Calculated properties

crystal & space group & case & functional & remark & result & measured \\
\hline
InGa3Te4I4 & P1 & - & r2SCAN+D3(BJ) & - & electron band mass 0.38 m_0 & - \\
TaNi6Sn & P4/mmm, tetragonal & - & DFT (r2SCAN) & without LO-TO splitting & maximum zone-center phonon frequency (no LO-TO splitting) 261 cm⁻¹ & - \\
TiPdZnIn & F-43m, cubic & - & DFT (LDA) & - & near-Fermi-level density of states (DOS, window half-width ≈ 0.2 eV) 0.526 states/eV per atom; average electron speed at the Fermi level 3.885 10⁵ m/s & - \\
TiSiC2 & Pmn21 & - & PET-MAD-S 1.6 (machine-learned potential) & without LO-TO splitting & maximum zone-center phonon frequency (no LO-TO splitting) 776 cm⁻¹ & - \\
AgC2S2O6F6 & P-1 & - & rVV10 & - & near-Fermi-level density of states (DOS, window half-width ≈ 0.4 eV) 0.157 states/eV per atom & - \\
V2CSn MAX phase & P63/mmc & - & DFT-PBEsol & - & enthalpy of formation -0.44 eV per atom & - \\
CaScLi2Ga2 & P-3m1 & +3% biaxial strain in the (0001) plane & PET-OMat-S (machine-learned potential) & without LO-TO splitting & maximum zone-center phonon frequency (no LO-TO splitting) 348 cm⁻¹ & - \\
Mo2WB6 & R-3m & - & PET-OMat-S (machine-learned potential) & - & atomic volume 8.8 A^3/atom & - \\
Sr2OPo & P4/nmm, tetragonal & +4.5% shear strain between [001] and [110] & RS-DDH & - & computed minimum direct energy gap 2.931 eV & - \\
CoNiB2 & Amm2, orthorhombic & - & HSE12s & - & lowest ω_opt(Γ) (< 0 if imaginary) 250.9 cm⁻¹ & - \\
FeAs2O & Pmc2_1, orthorhombic & -3.6% uniaxial strain along [100] & r2SCAN+D3(BJ) & - & atomic volume 18.8 A^3/atom & - \\
NbAu6Ga & P4/mmm, tetragonal & - & MACE-MPA-0 (machine-learned potential) & - & atomic volume 17.8 A^3/atom & - \\
trirutile MgTa2O6 & - & +0.8% uniaxial strain along [110] & optB88-vdW & - & computed VBM–CBM gap 2.94 eV & MgTa2O6 (P42/mnm): optical gap = 4.28 eV (at an unstated temperature, from the absorption edge in transmission, on a single crystal) \\
MoAgPt & I4mm & - & rSCAN & - & near-Fermi-level density of states (DOS, window half-width ≈ 0.2 eV) 0.554 states/eV per atom; average electron speed at the Fermi level 5.472 10⁵ m/s & - \\
Ba2CaPbS4 & P2/m, monoclinic & - & DFT-PBEsol & without LO-TO splitting & maximum zone-center phonon frequency (no LO-TO splitting) 242 cm⁻¹ & - \\
NiPtPd8Bi2 & C2/m, monoclinic & at 6 GPa & vdW-DF3-opt2 & - & near-Fermi-level density of states (DOS, window half-width ≈ 0.4 eV) 0.850 states/eV per atom & - \\
NaBa2AgBr6 & R3, rhombohedral & - & DFT (r2SCAN) & - & computed VBM–CBM gap 3.64 eV & - \\
PbZn3Se2Te2 & Amm2, orthorhombic & - & DFT-PBEsol & doubtful & εs 17.9 & - \\
zinc-blende CdS & - & +4.5% shear strain between [001] and [110] & PET-OMat-S (machine-learned potential) & - & E(ε) − E(0) 4.247 meV atom⁻¹; σ_shear 1.152 GPa & - \\
CaY2F8 & C2/m & - & B3LYP & - & computed minimum direct energy gap 9.409 eV; shear modulus (VRH average) 27.12 GPa; VRH Young's modulus 70.55 GPa; ν_VRH 0.301; longitudinal sound velocity vl (polycrystalline) 5.247 km/s; aggregate shear-wave velocity VS 2.800 km/s & - \\
Ba2Ca2As2O & I4/mmm, tetragonal & - & hybrid DFT (HSE06) & - & electron band mass 0.24 m_0 & - \\
BaRa3F8 & Pm-3m, cubic & - & r2SCAN+SOC & - & atomic volume 21.2 A^3/atom & - \\
CoPt2Ni & P2/m, monoclinic & +2.4% biaxial strain in the (001) plane, other dimensions held & LAK & - & magnetization M 0.87 μB/atom & - \\
1T-TiSe2 & - & +1.5% shear strain between [1-100] and [0001] & rVV10 & - & near-Fermi-level density of states (DOS, window half-width ≈ 0.2 eV) 0.337 states/eV per atom; average electron speed at the Fermi level 3.322 10⁵ m/s; E(ε) − E(0) 0.207 meV atom⁻¹; σ_shear 0.196 GPa & - \\